First-principles data

RbMnHg3F9 (space group P-6c2) by PBE+U → lattice constant a 7.047 Å, lattice constant c 13.40 Å
AgAl (space group Pm) by DFT-r2SCAN → lattice constant a 5.597 Å, lattice constant b 2.936 Å, lattice constant c 8.002 Å, density 6.816 g/cm³, mean distance to the nearest neighbour 2.755 Å, β of the conventional cell 91.55 °
perovskite thulium chromite by PBE+U → lattice constant a 5.571 Å, lattice constant b 7.597 Å, lattice constant c 5.244 Å; vs measured: a = 5.512, b = 7.508, c = 5.213 Å (powder, 295 K, X-ray Rietveld, on the paper's own axes)
La2TiFeO6 (space group P4/mmm), at 5 GPa by DFT-PBEsol → lattice constant a 3.840 Å, lattice constant c 7.546 Å, density 7.127 g/cm³, mean distance to the nearest neighbour 2.040 Å
Li2NbBiO6 (space group R3) by DFT-PBEsol → lattice constant a 5.346 Å, lattice constant c 14.29 Å, density 5.800 g/cm³, mean distance to the nearest neighbour 2.015 Å, shortest distance from Bi to its first shell of neighbours 2.071 Å, longest distance from Bi to its first shell of neighbours 2.198 Å
GdAuIn (space group P-62m) by DFT-PBE → lattice constant a 7.780 Å, lattice constant c 4.092 Å, density 10.89 g/cm³, mean distance to the nearest neighbour 2.966 Å, shortest distance from Au to its first shell of neighbours 2.864 Å, longest distance from Au to its first shell of neighbours 3.166 Å; vs measured: a = 7.698, c = 3.978 Å (diffraction)
ScAl3C3 (space group P63/mmc), under biaxial strain of +2.25% in the (0001) plane by DFT-r2SCAN → lattice constant a 3.422 Å, lattice constant c 16.57 Å, density 3.202 g/cm³, mean distance to the nearest neighbour 2.083 Å, shortest distance from C to its first shell of neighbours 1.975 Å, longest distance from C to its first shell of neighbours 2.094 Å; vs measured: unstrained ScAl3C3 (P63/mmc): a = 3.355, c = 16.776 Å
TeMoO6 (space group P4/mmm), at 10 GPa by DFT-PBE → lattice constant a 5.290 Å, lattice constant c 3.743 Å, density 5.065 g/cm³, mean distance to the nearest neighbour 1.870 Å, shortest distance from Mo to its first shell of neighbours 1.869 Å, longest distance from Mo to its first shell of neighbours 1.871 Å